Computed values

compound	space group	case	theory	remark	result	measured
6H-perovskite Ba3ZnSb2O9	-	-	r²SCAN+D4	-	lattice parameter a 5.848 angstrom; lattice parameter c 14.456 angstrom	a = 5.857 Å (6-layer polytype, 295 K, powder X-ray diffraction)
tetragonal Mo5Si3	I4/mcm	-	rVV10	-	volume per atom 15 Å^3/atom	volume = 14.17 Å³/atom (diffraction)
hexagonal Cs2W3O9(TeO3)	P63	-	vdW-DF2	-	G_iso 26.3 GPa; Young's modulus of a randomly oriented polycrystal 67.5 GPa; Poisson coefficient ν in the isotropic approximation 0.281; elastic stiffness c11 131 GPa; elastic stiffness c12 54.9 GPa; elastic stiffness c13 27.7 GPa	-
corundum-type Ti2O3	R-3c	-	revPBE	-	formation energy from the elements -2.7 eV per atom	formation enthalpy = -1521 kJ/mol (trigonal, 298 K)
orthorhombic V2C	Pbcn	-	DFT (LDA)	-	formation energy from the elements -0.5 eV per atom	V2C (β, hexagonal, P63/mmc): formation enthalpy = -147.4 kJ/mol (298 K)
rhombohedral Sc3CrO6	R-3	-	vdW-DF2	without LO-TO splitting	maximum zone-center phonon frequency (no LO-TO splitting) 647 1/cm	-
rock-salt MgS	Fm-3m	at the r2SCAN geometry	RPA	-	formation energy from the elements -1.8 eV per atom	formation enthalpy = -346 kJ/mol (298.15 K)
CsCl-type LaAg	Pm-3m	-	DFT (r2SCAN)	-	formation energy from the elements -0.3 eV per atom	-